First-principles data

RuNiAl<sub>2</sub> in Cmmm, orthorhombic, +3% axial strain in the [100] direction | PET-MAD-S 1.6 (machine-learned potential) | V/N: 13 Å³ per atom
NiFe in Pmmn | GGA-PBEsol | V/N: 11 Å³ per atom [expt.: NiFe (P4/mmm): volume 11.49 Å³/atom (diffraction)]
Pd4FePt3 in I4/mmm | EAM (force field) | V/N: 14 Å³ per atom
B<sub>5</sub>P<sub>2</sub>As<sub>2</sub>Sb in Imm2, orthorhombic | r²SCAN | V/N: 14 Å³ per atom